Simulation summary

formula, space group, measured, functional, computed bandgap energy [eV]
CdSbS2Cl, Pnma, -, HSE, 2.38
matlockite (lead chlorofluoride), P4/nmm, "band gap = 5.2 eV (single crystal, reflection spectroscopy)", an optimally tuned hybrid with spin-orbit coupling, 5.11
Ac2Zr3O9, P2/c, -, HSE, 5.17
rhenium nitride tetrachloride, I4, -, r2SCAN+rVV10, 1.14
IrMgGe, Pnma, -, r²SCAN, 0.00
InSb2S4Cl, C2/m, band gap = 1.8 eV (UV-vis diffuse reflectance), HSE06+D3, 2.17
Na2Li2SrP2, R-3m, -, evGW0, 2.41
NaHCl2, Pnnm, -, r²SCAN, 6.41